crystal; space group; case; lab value; theory; remark; result
PbLi2GeCl6; R3; neutral Ge-on-Li antisite defect (site 2 of 2), periodic cell with 40 atoms; -; DFT-PBEsol; -; "calculated widest gap near the Fermi level 2.988 eV; calculated gap between filled and empty levels 0.081 eV"
ZnCd2S2Se; Cm; -; -; DFT-r2SCAN; -; "calculated widest gap near the Fermi level 1.577 eV; calculated gap between filled and empty levels 1.577 eV"
SrCuBiSe3; P-1; neutral Se vacancy (5-fold site), 36-atom cell; -; DFT-HSE06; -; "calculated widest gap near the Fermi level 1.440 eV; calculated gap between filled and empty levels 1.440 eV"
post-perovskite MgGeO3; Cmcm; Co substituting for Ge, 1 in 6; undoped MgGeO3 (Pbca): optical gap 5.68 eV (polycrystal, 295 K, diffuse reflectance); r²SCAN+rVV10; doubtful; calculated widest gap near the Fermi level 1.098 eV